Computed values

LDA run on Au3Cu2BiIn2Sn in P3m1 finished: atomic volume = 21.3 Å^3/atom
LDA run on YCI in C2/m finished: atomic volume = 23.1 Å^3/atom; vs measured: volume 24.03 Å³/atom (diffraction)